Simulation summary

At the PBE0 level, KEuSiS4 (P2_1) shows a calculated bandgap of 1.87 eV. Experimentally, it has a band gap of 1.72 eV.
At the r²SCAN+D3 level, B3 AlP shows a ΔHf of -0.73 eV/atom. Measurements on it find a formation enthalpy of -166.5 kJ/mol, or -0.8628 eV/atom (single crystal, 298 K).
At the HSE06+D3 level, CsCl-type CsI (Pm-3m) shows a Γ-point TO mode frequency of 66.2 cm-1. In experiments on CsI (Pm-3m), the zone-centre TO phonon is 62 cm⁻¹ (infrared reflectivity oscillator fit).
According to DD-RSH-CAM with spin-orbit coupling, beta-Ag2MoO4 (using the r²SCAN-relaxed structure) has a calculated bandgap of 4.62 eV. Measurements on Ag2MoO4 (Fd-3m) find an optical gap of 3.38 eV (the highest of five samples, the lowest being 3.30 eV, at an unstated temperature, by diffuse reflectance, on a powder).
According to PBE+D3, B2 YMg (Pm-3m) has a ΔHf of -0.11 eV/atom. Measurements on it find a formation enthalpy of -25.3 kJ/mol (by calorimetry).
According to r²SCANh, YCrO4 (I4_1/amd) has an aggregate shear modulus of 51.8 GPa, a Young's modulus of a randomly oriented polycrystal of 138 GPa, a Poisson coefficient ν in the isotropic approximation of 0.336, a C11 of 235 GPa, a C12 of 61.6 GPa and a C13 of 91.6 GPa.
At the HSE06 hybrid DFT level, half-Heusler ZrCoSb (F-43m) shows a compression modulus of 153 GPa. In the lab, ZrCoSb (F-43m) shows a bulk modulus of 135 GPa.
According to r²SCAN+rVV10, FeGe(OH)6 (P1) has a Fe spin moment of 3.47 Bohr magnetons.
At the r2SCAN meta-GGA level, 2H-MoSe2 (P6_3/mmc) shows an aggregate shear modulus of 25.4 GPa, a Young's modulus of a randomly oriented polycrystal of 61.6 GPa, a Poisson coefficient ν in the isotropic approximation of 0.211, a C11 of 173 GPa, a C12 of 43.0 GPa and a C33 of 20.6 GPa. Measurements on it find a C11 of 191 GPa (single crystal, micro-Brillouin light scattering), a C12 of 49 GPa (single crystal, micro-Brillouin light scattering) and a C33 of 54.9 GPa (femtosecond pump-probe).
At the HSE06+D3 level, SrBi2Nb2O9 (Cmc2_1) (remark: the highest polar mode's) shows a Γ-point TO mode frequency of 928 cm-1.
According to r²SCAN0, CaMn2O4 marokite has a calculated bandgap of 4.87 eV.
According to r2SCAN meta-GGA, tetragonal LaC2 has an a-axis lattice constant of 3.952 angstrom and a c of 6.575 angstrom. When it is measured, a = 3.92, c = 6.56 Å (CaC2 type, tetragonal).
According to BEEF-vdW, OsSb2 (Pnnm) has a calculated smallest direct band-gap energy Eg,dir of 0.78 eV.
At the SCAN level, spinel ZnCr2S4 (Fd-3m) shows a ΔHf of -1.09 eV/atom.
At the r²SCAN+U level, Ba2YCu3O7 (Pmmm) shows a Cu spin moment of 0.56 Bohr magnetons.
According to QSGW with the vertex, CsYTe3O8 (R-3) (on the r2SCAN structure) has a calculated bandgap of 6.08 eV.